V3CrPb4O13 (R3m) was studied in PBE+U, where its volume equals 13.0 Å³ per atom.
Within PBEsol, Al3PtLa (I4mm) is found to have a volume of 20.1 Å³ per atom.
Al2AsN (Cm) ((010) plane strained biaxially by +1%) was studied in SevenNet-l3i5 (machine-learned potential), where its volume equals 16.0 Å³ per atom.
wurtzite MgTe ((0001) plane strained biaxially by -4.5%) was studied in PBE, where its volume equals 32.5 Å³ per atom. As measured, unstrained MgTe (P63mc) has a volume of 32.42 Å³/atom (diffraction).
Fe2BiTiO6 (R3) ((0001) plane strained biaxially by +1.5%) was studied in PBEsol, where its volume equals 11.4 Å³ per atom.
Mg3SSeTe (P3m1) was studied in SevenNet-0 (machine-learned potential), where its volume equals 27.9 Å³ per atom.
Within LAK, MgZnO2 (P3m1) (+1% biaxial strain in the (0001) plane) is found to have a volume of 12.2 Å³ per atom.
NiFeB (Fmmm) ((010) plane strained biaxially by -3%) was studied in PBE, where its volume equals 8.6 Å³ per atom.
Within MACE-MPA-0 (machine-learned potential), Cd3S2Se (P3m1) is found to have a volume of 27.6 Å³ per atom.
ZrCa3CAs2 (P-6m2) was studied in PBE, where its volume equals 24.6 Å³ per atom.
AlIn2P3 (P3m1) was studied in PBE+D4, where its volume equals 23.7 Å³ per atom.
Within SevenNet-0 (machine-learned potential), Si5C3Ge2 (I-4m2) ((001) plane strained biaxially by +3%) (remark: doubtful: it relaxed to a cell whose proportions differ from the given one's by over 8%) is found to have a volume of 14.4 Å³ per atom.